First-principles data

GaAl<sub>2</sub>N<sub>2</sub>P (space group Cm, #8)
functional: DFT-LDA
remark: doubtful: the gap is so narrow that the bands may be crossed or inverted
calculated energy gap: 0.06 eV

Cd<sub>2</sub>HgZn<sub>3</sub>Te<sub>6</sub> (space group P3m1, #156)
functional: DFT (PBEsol)
K<sub>0</sub>: 45 GPa

ordered Cd<sub>0.5</sub>Hg<sub>0.25</sub>Zn<sub>0.25</sub>Se (space group Cm, #8), +1.6% biaxial strain in the (001) plane
functional: DFT (PBEsol)
E<sub>strain</sub>: 2.661 meV per atom
average of the two in-plane principal stresses (tension taken as positive): 0.990 GPa

Hf<sub>2</sub>GaC (space group R-3m, #166)
functional: HISS
near-Fermi-level density of states (DOS, window half-width ≈ 0.2 eV): 0.218 states/eV per atom
Fermi-surface average of v<sub>F</sub>: 6.897 10⁵ m/s
modulus of rigidity (Hill average): 107.4 GPa
isotropic Young's modulus in the Voigt–Reuss–Hill (VRH) scheme: 261.0 GPa
elastic constant C<sub>11</sub>: 337.3 GPa
elastic constant C<sub>12</sub>: 71.76 GPa

ZrTiSe4 (space group P2/m)
functional: HSE06 hybrid DFT
remark: doubtful: it includes the strain energy of another functional's geometry
formation enthalpy: -1.38 eV atom⁻¹

YNbO<sub>4</sub> (space group P2/c, #13), +2.4% uniaxial strain along [100], other dimensions held
functional: CHGNet 0.3.0 (machine-learned potential)
E<sub>strain</sub>: 5.517 meV per atom
σ<sub>uniaxial</sub> (tensile > 0): 5.656 GPa

SeO<sub>2</sub> (space group Pmc2<sub>1</sub>, #26)
functional: PET-OMAD-S+D3(BJ) (machine-learned potential)
V/N: 13.5 A^3/atom
expt.: SeO2 (P42/mbc): volume 14.65 Å³/atom (173 K, diffraction)

chalcopyrite ZnGeAs<sub>2</sub> (space group I-42d, #122)
functional: DFT-LDA
remark: without LO-TO splitting
top zone-centre optical mode: 275 cm⁻¹
expt.: highest zone-centre phonon 276 cm⁻¹ (room-temperature micro-Raman)

rock-salt YN (space group Fm-3m), +3% uniaxial strain along [001], other dimensions held
functional: r2SCAN meta-GGA
calculated minimum vertical band gap: 1.000 eV
expt.: unstrained YN (Fm-3m): smallest direct gap 1.45 eV (powder, optical absorption edge)

Ba<sub>2</sub>MnZn<sub>2</sub>P<sub>2</sub>O<sub>2</sub> (space group I4/mmm, #139), on the lattice of Ba2MnZn2As2O2
functional: HSE06 hybrid DFT
near-Fermi-level density of states (DOS, window half-width ≈ 0.2 eV): 0.034 states/eV per atom
spin polarisation near the Fermi level: 51.25 %
maximum spin magnetic moment on a single atom: 4.312 μB

BiSb3SeTe5 (space group R3m)
functional: vdW-DF2
V/N: 37.3 A^3/atom

BaIr<sub>2</sub>Cu (space group R3m, #160), -1.2% biaxial strain in the (0001) plane
functional: DFT (PBEsol)
near-Fermi-level density of states (DOS, window half-width ≈ 0.2 eV): 1.006 states/eV per atom
Fermi-surface average of v<sub>F</sub>: 2.638 10⁵ m/s
E<sub>strain</sub>: 7.743 meV per atom
average of the two in-plane principal stresses (tension taken as positive): -4.740 GPa

Cr<sub>3</sub>ReFe<sub>2</sub>Al<sub>2</sub> (space group Fmmm, #69)
functional: HSE06 hybrid DFT
K<sub>0</sub>: 253 GPa

Pb4CGe3 (space group P-4m2), -1.5% biaxial strain in the (001) plane
functional: MACE-MPA-0 (machine-learned potential)
E<sub>strain</sub>: 2.052 meV per atom
average of the two in-plane principal stresses (tension taken as positive): -0.759 GPa

Hg<sub>4</sub>SnSe<sub>3</sub>Te<sub>2</sub> (space group R3m, #160)
functional: r2SCAN meta-GGA
mass density: 9.008 g cm⁻³
avg. NN distance r<sub>NN</sub>: 2.932 angstrom
lattice parameter a: 4.193 angstrom
c: 51.32 angstrom
mean Hg-site bond distance (CN = 6): 2.978 angstrom

Mg<sub>2</sub>Hg<sub>4</sub>Se<sub>5</sub>Te (space group P3m1, #156)
functional: PET-OMAD-S (machine-learned potential)
lowest zone-center optical phonon frequency (negative if imaginary): 10.10 cm⁻¹

NbAl<sub>2</sub>C<sub>2</sub> (space group R-3m, #166)
functional: HSE06 hybrid DFT
formation enthalpy: -0.24 eV atom⁻¹

ordered ZnSiP<sub>0.5</sub>Sb<sub>1.5</sub> (space group C2, #5)
functional: r2SCAN meta-GGA
formation enthalpy: -0.09 eV atom⁻¹

Ti<sub>3</sub>TaGa<sub>2</sub>N<sub>2</sub> (space group P3m1, #156)
functional: r2SCAN meta-GGA
near-Fermi-level density of states (DOS, window half-width ≈ 0.2 eV): 0.444 states/eV per atom

CsRbSe (space group P4/nmm, #129)
functional: DFT-LDA
V/N: 38.4 A^3/atom

Hf<sub>2</sub>PdTe<sub>3</sub>Se<sub>3</sub> (space group R3, #146)
functional: r²SCAN+rVV10
remark: doubtful: the gap is so narrow that the bands may be inverted
effective mass of electrons: 0.53 m_0

NbVCu<sub>2</sub>Ge<sub>4</sub> (space group P4mm, #99)
functional: PET-OMAD-S (machine-learned potential)
lowest zone-center optical phonon frequency (negative if imaginary): 100.8 cm⁻¹

SrSb<sub>2</sub>HfO<sub>6</sub> (space group R3, #146)
functional: DFT (PBEsol)
V/N: 16.9 A^3/atom

MgCuZn<sub>2</sub> (space group P4/mmm, #123)
functional: PET-OMAD-S (machine-learned potential)
K<sub>0</sub>: 79 GPa